Computed values

hexagonal indium phosphide (InP) (space group P6<sub>3</sub>/mmc) by PBE → bulk modulus 71 GPa [expt.: InP (F-43m): bulk modulus 72.5 GPa]
Ti2Co3Al3 (space group P-4m2) by PET-OMat-S (machine-learned potential) → bulk modulus 144 GPa
epsilon-ZrH2 (space group I4/mmm) by PET-OMat-S (machine-learned potential) → bulk modulus 131 GPa [expt.: bulk modulus 119 GPa (body-centred tetragonal, powder, synchrotron X-ray diffraction in diamond anvil cell)]
hexagonal NaSnP (space group P6<sub>3</sub>mc) by PET-OMAD-S (machine-learned potential) → bulk modulus 30 GPa
trigonal B<sub>2</sub>NP (space group P3m1) by GFN1-xTB (tight binding) → bulk modulus 218 GPa
tetragonal BaSrGe<sub>2</sub>O<sub>6</sub> (space group P4/mmm) by PBE → bulk modulus 135 GPa
trigonal Sn<sub>3</sub>CGe<sub>2</sub> (space group P3m1) by PBEsol → bulk modulus 64 GPa
trigonal Ga<sub>3</sub>P<sub>2</sub>As (space group P3m1) by r²SCAN+rVV10 → bulk modulus 85 GPa
Cs2NaAlCl6 (space group Fm-3m) by PBEsol → bulk modulus 24 GPa
SnGeSi6 (space group P-42m) by PBE → bulk modulus 75 GPa
monoclinic Ni<sub>3</sub>Ga<sub>2</sub>Sn<sub>2</sub> (space group Cm) by MACE-MPA-0 (machine-learned potential) → bulk modulus 95 GPa
orthorhombic Mg<sub>4</sub>HgTe<sub>5</sub> (space group Imm2) by PBE → bulk modulus 34 GPa
tetragonal SnSi<sub>4</sub>Ge<sub>5</sub> (space group I-4m2) by PET-OMAD-S (machine-learned potential) → bulk modulus 69 GPa
cubic Al<sub>2</sub>Au (space group Fm-3m), on the lattice of Al2Cu by PBEsol → bulk modulus 210 GPa
trigonal Zn<sub>2</sub>SSe (space group P3m1) by Stillinger-Weber (force field) → bulk modulus 84 GPa
orthorhombic Co<sub>4</sub>HfTaSi<sub>4</sub> (space group Cmmm) by PET-OMat-S (machine-learned potential) → bulk modulus 194 GPa
rhombohedral ScIn<sub>2</sub>GaO<sub>6</sub> (space group R3) by r²SCAN+D3(BJ) → bulk modulus 193 GPa
monoclinic Al<sub>5</sub>BP<sub>6</sub> (space group Cm) by PET-OMat-S (machine-learned potential) → bulk modulus 90 GPa
rock-salt chromium nitride (space group Fm-3m) by RPBE (remark: not the ground state) → bulk modulus 206 GPa [expt.: bulk modulus 257 GPa (powder, 300 K, synchrotron X-ray diffraction in a large-volume press)]
In3P2Sb (space group I-4m2) by LDA → bulk modulus 59 GPa
rhombohedral Sc<sub>2</sub>LuAlO<sub>6</sub> (space group R3) by SevenNet-l3i5 (machine-learned potential) → bulk modulus 168 GPa
orthorhombic HgZn<sub>2</sub>Se<sub>3</sub> (space group Immm) by MACE-MPA-0 (machine-learned potential) → bulk modulus 60 GPa
monoclinic Pd<sub>2</sub>FeNiO<sub>4</sub> (space group C2/m) by PET-OMat-S (machine-learned potential) → bulk modulus 149 GPa
hexagonal boron nitride (BN) (space group P6<sub>3</sub>/mmc) by rVV10 → bulk modulus 135 GPa [expt.: bulk modulus 36.5 GPa (hexagonal (graphite-like), 300 K)]
SnSi7C8 (space group P3m1) by MACE-MPA-0+D3(BJ) (machine-learned potential) → bulk modulus 214 GPa
trigonal magnesium germanium nitride (MgGeN<sub>2</sub>) (space group P3m1) by PBEsol → bulk modulus 139 GPa
cubic gallium arsenide (GaAs) (space group Fm-3m), on the lattice of InAs by PET-MAD-S 1.6 (machine-learned potential) → bulk modulus 25 GPa [expt.: unstrained GaAs (cubic, F-43m): bulk modulus 75 GPa]
tetragonal NbCo<sub>2</sub>Al (space group P4/mmm) by PBE → bulk modulus 193 GPa
tetragonal In<sub>4</sub>GaAs<sub>5</sub> (space group I-4m2) by PET-OMAD-S (machine-learned potential) → bulk modulus 54 GPa
Hf2NbMo2C5 (space group I4/mmm) by PET-MAD-S 1.6 (machine-learned potential) → bulk modulus 256 GPa
BaPdO2 (space group P4/mmm) by MACE-MPA-0 (machine-learned potential) → bulk modulus 84 GPa
C15 ScIr2 (space group Fd-3m) by r²SCAN → bulk modulus 236 GPa